First-principles data

We ran EAM (force field) on FeNi2 (No. 63) and found that its bulk modulus is 253 GPa. When Co2P (dicobalt phosphide) (No. 225) is calculated with GGA-PBEsol, the bulk modulus is 248 GPa. When CdZn6Se3Te4 (No. 160) is calculated with Stillinger-Weber (force field), the bulk modulus is 64 GPa. When CoCuMo2 (No. 123) is calculated with SevenNet-0 (machine-learned potential), the bulk modulus is 304 GPa. When CdHg2Zn3Se6 (No. 8) is calculated with Stillinger-Weber (force field), the bulk modulus is 61 GPa. When YGaN2 (No. 156) is calculated with GGA-PBEsol, the bulk modulus is 129 GPa. We ran GGA-PBE on bcc molybdenum and found that its bulk modulus is 259 GPa. When it is measured, the bulk modulus is 261.2 GPa (bcc, polycrystal, 293 K). When L12 PdCu3 is calculated with PET-MAD-S 1.6 (machine-learned potential), the bulk modulus is 137 GPa. When GdLuO3 (No. 156) is calculated with SevenNet-0 (machine-learned potential), the bulk modulus is 145 GPa. We ran SevenNet-0 (machine-learned potential) on Sr2PbTiO6 (No. 123) and found that its bulk modulus is 130 GPa. We ran MACE-MPA-0 (machine-learned potential) on B2 MgSc (Pm-3m) and found that its bulk modulus is 50 GPa. When fcc gold is calculated with LAK, the bulk modulus is 100 GPa. Experiment gives Au (Fm-3m) a bulk modulus of 169 GPa (polycrystal, hard-drawn). When Al4PAs3 (No. 25) is calculated with GGA-PBEsol, the bulk modulus is 76 GPa. When Sr2ScNbO6 (No. 123) is calculated with GGA-PBEsol, the bulk modulus is 162 GPa. We ran SevenNet-l3i5+D3(BJ) (machine-learned potential) on Ca2TiSiO6 (No. 123) and found that its bulk modulus is 212 GPa. In experiments on Ca2TiSiO6 (Fm-3m), the bulk modulus is 188 GPa (ultrasonic interferometry). When ScSb (scandium antimonide) (No. 225) (at the lattice parameters of ScSe) is calculated with GGA-PBE, the bulk modulus is 144 GPa.